DFT results

With SevenNet-0 (machine-learned potential), we obtain for trigonal BaTiRuO$_6$ (P-31c) a V/N of 15.2 A^3/atom. Calculations on La2Ag3Pd (Pmm2) with r²SCAN+rVV10 yield a V/N of 23.7 A^3/atom. Calculations on tetragonal CaCuZnGe$_2$ (I-4m2) with r2SCAN yield a V/N of 18.0 A^3/atom. With PET-OMat-S (machine-learned potential), we obtain for tetragonal LaAg$_2$Sn$_2$ (I4/mmm) a V/N of 25.1 A^3/atom. Calculations on monoclinic Pd$_3$PtNi$_6$ (Cm) (ordered, space group Cm, 41% unlike pairs) with r2SCAN yield a V/N of 12.6 A^3/atom. Calculations on tetragonal V$_2$Fe$_3$Al (P4/mmm) with PBEsol yield a V/N of 11.3 A^3/atom. Calculations on tetragonal Zr$_4$MoN$_4$ (I4/m) with MS-PBEl yield a V/N of 12.8 A^3/atom. With rigid-ion Morse (force field), we obtain for ZnSiO$_3$ ilmenite (ε_[0001] = +3.6%, uniaxial) a V/N of 9.3 A^3/atom. Experimentally, unstrained ZnSiO3 (C2/c) has a volume of 11.05 Å³/atom (diffraction). With PBEsol, we obtain for ZrCu4Al8 (I4/mmm) a V/N of 14.4 A^3/atom. With PBEsol, we obtain for Bi6S2Te7 (C2/m) a V/N of 32.2 A^3/atom. With r2SCAN, we obtain for orthorhombic InBr (Cmcm) a V/N of 32.5 A^3/atom. As measured, InBr (Cmcm) has a volume of 32.67 Å³/atom (diffraction). With r2SCAN, we obtain for Rb4WO5 (I4) a V/N of 20.1 A^3/atom.